DFT (PBEsol) gives wurtzite InAs (remark: doubtful) an elastic tensor component C44 of 20.63 GPa, an isotropic Poisson ratio (VRH) of 0.310, a Vickers hardness predicted by an empirical model of 3.643 GPa, an isotropic aggregate VP of 3.966 km s⁻¹, a transverse sound velocity vt of the polycrystalline aggregate of 2.079 km s⁻¹ and a Debye temperature from elastic constants of 227.4 K. Experiment gives InAs (F-43m) a Poisson's ratio of 0.28 (polycrystal), a Knoop hardness of 4.22 GPa, a longitudinal speed of sound of 4.2 km/s, a transverse speed of sound of 2.35 km/s and a Debye temperature of 249 K (bulk value).
DFT (PBEsol) gives tetragonal BaAlS2F (space group P4/mmm) an elastic tensor component C44 of 67.90 GPa.
DFT (PBEsol) predicts that Mg4TeSe3 (space group P-43m) has an elastic tensor component C44 of 20.61 GPa.
MACE-MPA-0 (machine-learned potential) predicts that hexagonal CaMg4Zr (space group P-6m2) has an elastic tensor component C44 of 12.57 GPa.
rigid-ion Morse (force field) predicts that rhombohedral Mg2SnSiO6 (space group R3) has an elastic tensor component C44 of 51.63 GPa, an isotropic Poisson ratio (VRH) of 0.302, an isotropic aggregate VP of 7.477 km s⁻¹, a transverse sound velocity vt of the polycrystalline aggregate of 3.981 km s⁻¹ and a Debye temperature from elastic constants of 608.2 K.
MACE-MPA-0 (machine-learned potential) gives tetragonal Li4PbSe2I2 (space group P4/mmm) an elastic tensor component C44 of 9.28 GPa, an isotropic Poisson ratio (VRH) of 0.314, an isotropic aggregate VP of 3.225 km s⁻¹, a transverse sound velocity vt of the polycrystalline aggregate of 1.681 km s⁻¹ and a Debye temperature from elastic constants of 182.7 K.
r2SCAN meta-GGA predicts that CsCl-type TlI (space group Pm-3m) has an elastic tensor component C44 of 6.65 GPa, an isotropic Poisson ratio (VRH) of 0.312, an isotropic aggregate VP of 2.096 km s⁻¹, a transverse sound velocity vt of the polycrystalline aggregate of 1.095 km s⁻¹ and a Debye temperature from elastic constants of 108.3 K. When TlI (Cmcm) is measured, the Debye temperature is 103 K (polycrystal, calorimetric, specific heat at 1.7-20 K).
SevenNet-0 (machine-learned potential) predicts that trigonal Hg6S5Se (space group P3m1) has an elastic tensor component C44 of 10.06 GPa, an isotropic Poisson ratio (VRH) of 0.384, an isotropic aggregate VP of 2.932 km s⁻¹, a transverse sound velocity vt of the polycrystalline aggregate of 1.274 km s⁻¹ and a Debye temperature from elastic constants of 141.5 K.
PET-OMat-S (machine-learned potential) predicts that hexagonal IrCu (space group P-6m2) has an elastic tensor component C44 of 48.47 GPa, an isotropic Poisson ratio (VRH) of 0.339, an isotropic aggregate VP of 4.568 km s⁻¹, a transverse sound velocity vt of the polycrystalline aggregate of 2.253 km s⁻¹ and a Debye temperature from elastic constants of 316.3 K.
MACE-MPA-0 (machine-learned potential) predicts that rhombohedral Y2Ni3PCl (space group R3m) (remark: doubtful: it relaxed to a cell whose proportions differ from the given one's by over 8%) has an elastic tensor component C44 of 13.75 GPa.
PET-OMAD-S+D3(BJ) (machine-learned potential) predicts that trigonal BaK2S2 (space group P-3m1) has an elastic tensor component C44 of 17.07 GPa, an isotropic Poisson ratio (VRH) of 0.317, an isotropic aggregate VP of 3.980 km s⁻¹, a transverse sound velocity vt of the polycrystalline aggregate of 2.060 km s⁻¹ and a Debye temperature from elastic constants of 220.5 K.
SevenNet-l3i5 (machine-learned potential) gives trigonal Sn2GeSi5 (space group P3m1) an elastic tensor component C44 of 26.04 GPa.
MACE-MPA-0 (machine-learned potential) predicts that Sr2MnCoO6 (space group P4/mmm) has an elastic tensor component C44 of 74.59 GPa.
PET-OMat-S (machine-learned potential) predicts that tetragonal Fe2Co3Ni3 (space group P-4m2) has an elastic tensor component C44 of 137.9 GPa.
SevenNet-l3i5 (machine-learned potential) predicts that hexagonal FeCo2Ni (space group P-6m2) has an elastic tensor component C44 of 90.65 GPa, an isotropic Poisson ratio (VRH) of 0.386, an isotropic aggregate VP of 7.957 km s⁻¹, a transverse sound velocity vt of the polycrystalline aggregate of 3.427 km s⁻¹ and a Debye temperature from elastic constants of 523.5 K.
PET-MAD-S 1.6 (machine-learned potential) predicts that tetragonal Na4LiBr5 (space group I4/mmm) has an elastic tensor component C44 of 12.08 GPa.
DFT (PBE) predicts that B2 RhAl (space group Pm-3m) has an elastic tensor component C44 of 109.8 GPa, an isotropic Poisson ratio (VRH) of 0.294, an isotropic aggregate VP of 6.326 km s⁻¹, a transverse sound velocity vt of the polycrystalline aggregate of 3.416 km s⁻¹ and a Debye temperature from elastic constants of 475.9 K.
DFT (PBEsol) gives Ga2NAs (space group P-4m2) an elastic tensor component C44 of 68.74 GPa.
SevenNet-l3i5+D3(BJ) (machine-learned potential) predicts that trigonal Cd3BeSe2Te2 (space group P3m1) has an elastic tensor component C44 of 11.01 GPa, an isotropic Poisson ratio (VRH) of 0.375, an isotropic aggregate VP of 3.413 km s⁻¹, a transverse sound velocity vt of the polycrystalline aggregate of 1.527 km s⁻¹ and a Debye temperature from elastic constants of 168.0 K.
MACE-MPA-0 (machine-learned potential) predicts that rhombohedral Li2NbAsO6 (space group R3) has an elastic tensor component C44 of 13.46 GPa, an isotropic Poisson ratio (VRH) of 0.319, an isotropic aggregate VP of 5.206 km s⁻¹, a transverse sound velocity vt of the polycrystalline aggregate of 2.683 km s⁻¹ and a Debye temperature from elastic constants of 404.1 K.
MACE-MPA-0 (machine-learned potential) predicts that rhombohedral RuNiGe4 (space group R-3m) has an elastic tensor component C44 of 26.20 GPa, an isotropic Poisson ratio (VRH) of 0.400, an isotropic aggregate VP of 4.575 km s⁻¹, a transverse sound velocity vt of the polycrystalline aggregate of 1.871 km s⁻¹ and a Debye temperature from elastic constants of 247.4 K.
GFN1-xTB (tight binding) gives rhombohedral IrCo3Si4 (space group R3) an elastic tensor component C44 of 66.05 GPa, an isotropic Poisson ratio (VRH) of 0.338, an isotropic aggregate VP of 5.623 km s⁻¹, a transverse sound velocity vt of the polycrystalline aggregate of 2.779 km s⁻¹ and a Debye temperature from elastic constants of 401.8 K.
PET-OMat-S (machine-learned potential) predicts that PrAuCd (space group P63/mmc) has an elastic tensor component C44 of 18.65 GPa, an isotropic Poisson ratio (VRH) of 0.353, an isotropic aggregate VP of 2.940 km s⁻¹, a transverse sound velocity vt of the polycrystalline aggregate of 1.401 km s⁻¹ and a Debye temperature from elastic constants of 161.3 K.
PET-OMat-S (machine-learned potential) predicts that tetragonal TaVC2 (space group P4/mmm) (constrained to the TaNbC2 lattice) has an elastic tensor component C44 of 137.9 GPa, an isotropic Poisson ratio (VRH) of 0.215, an isotropic aggregate VP of 6.460 km s⁻¹, a transverse sound velocity vt of the polycrystalline aggregate of 3.893 km s⁻¹ and a Debye temperature from elastic constants of 570.7 K.